ScAlPAs (space group R3m), ε<sub>biax</sub> = -0.5% in the (11-20) plane by r2SCAN meta-GGA -> computed energy gap 1.22 eV
TiWCoCu (space group Pmmm), under uniaxial strain of -1% in the [001] direction by HISS (remark: without LO-TO splitting) -> highest phonon wavenumber at q = 0 (without LO–TO splitting) 357 cm-1
Mg<sub>2</sub>LaAs<sub>2</sub> (space group P-3m1) by DFT (PBEsol) -> ρλ figure of merit for basal-plane transport 15.91 10⁻¹⁶ Ω m², ρ × λ parallel to the c axis 258.9 10⁻¹⁶ Ω m², polycrystalline Poisson's ratio ν (Hill average) 0.253, v<sub>L</sub> (polycrystal) 4.975 km s⁻¹, aggregate shear-wave velocity V<sub>S</sub> 2.860 km s⁻¹, Θ<sub>D</sub> (elastic) 329.8 K
ScNi<sub>4</sub>Pb (space group Cmmm) by HSE03 -> atomic volume 14.8 Å^3/atom
Mo<sub>2</sub>PtRh (space group Pmm2) by HSE06 hybrid DFT -> computed energy gap 0.00 eV
PbSb2O6 (space group C2/m) by HSE06 hybrid DFT -> computed energy gap 2.52 eV; vs experiment: PbSb2O6 (P-31m): optical gap = 3.54 eV (taking the edge as indirect, at an unstated temperature, by diffuse reflectance, on a powder)
Li<sub>2</sub>TlPO<sub>4</sub> (space group I-42m) by HSE06 hybrid DFT (remark: without LO-TO splitting) -> highest phonon wavenumber at q = 0 (without LO–TO splitting) 1000 cm-1
ScPt<sub>2</sub>Zn<sub>3</sub> (space group P6/mmm) by PET-MAD-S 1.6 (machine-learned potential) -> E<sub>f</sub> -0.73 eV/atom
AlNbO<sub>4</sub> (space group P2/c) by r2SCAN meta-GGA -> distance from oxygen to the closest atom in its first coordination shell 1.880 angstrom, maximum first-shell O–neighbour separation r<sub>max</sub> 2.151 angstrom
MoSi<sub>5</sub>C<sub>6</sub> (space group P3m1) by r2SCAN meta-GGA -> E<sub>f</sub> -0.15 eV/atom
CuPt-ordered InAs<sub>0.5</sub>Sb<sub>0.5</sub> by SG4 -> E<sub>f</sub> -0.06 eV/atom
PbRu<sub>2</sub>O<sub>6</sub> (space group P-31m) by DFT (PBEsol) -> lowest zone-center optical phonon frequency (negative if imaginary) 58.59 cm-1
quartz-type GeO<sub>2</sub>, [1-100], [11-20] shear strain component = +2.25% by DFT (PBEsol) -> static ε<sub>r</sub> 6.4; vs experiment: unstrained GeO2 (P42/mnm): static permittivity = 14.5 (single crystal, in the basal plane, infrared reflectance)
Mg<sub>2</sub>LiNi (space group P4/mmm) by DFT (PBEsol) -> electronic DOS in a window of about ±0.2 eV centered on the Fermi energy 0.584 states/eV per atom, G<sub>Hill</sub> 31.05 GPa, Hill-averaged Young's modulus 78.77 GPa, single-crystal elastic constant C11 114.4 GPa, single-crystal elastic constant C12 12.65 GPa, single-crystal elastic constant C13 46.42 GPa
ordered Rb<sub>2</sub>S<sub>0.5</sub>Se<sub>0.5</sub> (space group R-3m), same cell size and shape as K<sub>4</sub>SSe by ωB97X -> computed smallest valence-to-conduction band gap at the same k-point 7.393 eV
Mg<sub>2</sub>SiS<sub>4</sub> (space group Fd-3m) by optB88-vdW -> atomic volume 19.3 Å^3/atom
CdZnSe2 (space group I-42d) by HSE06 hybrid DFT -> E<sub>f</sub> -0.82 eV/atom
AsSbSeTe<sub>2</sub> (space group C2/m) by HSE12s -> computed energy gap 0.47 eV
RbIn<sub>4</sub>I<sub>5</sub> (space group I4/m), ε<sub>biax</sub> = +2.25% in the (001) plane by r2SCAN meta-GGA -> atomic volume 45.9 Å^3/atom
Sr<sub>2</sub>AgAl (space group P4/mmm) by DFT (PBEsol) -> average electron speed at the Fermi level 3.926 10⁵ m/s, G<sub>Hill</sub> 17.06 GPa, Hill-averaged Young's modulus 43.59 GPa, single-crystal elastic constant C11 47.53 GPa, single-crystal elastic constant C12 21.67 GPa, single-crystal elastic constant C13 28.46 GPa
RbNaBr2 (space group R-3m) by GW (G0W0 from r2SCAN) -> computed energy gap 6.87 eV
CsH2P (space group Amm2) by r2SCAN+D3(BJ) -> static ε<sub>r</sub> 8.6
ordered Sn<sub>0.25</sub>Si<sub>0.75</sub> (space group P-4m2) by r2SCAN meta-GGA -> atomic volume 23.4 Å^3/atom
L12 Pt3Ag (space group Pm-3m), +1% uniaxial strain along [110] by LAK (remark: doubtful) -> electronic DOS in a window of about ±0.2 eV centered on the Fermi energy 0.947 states/eV per atom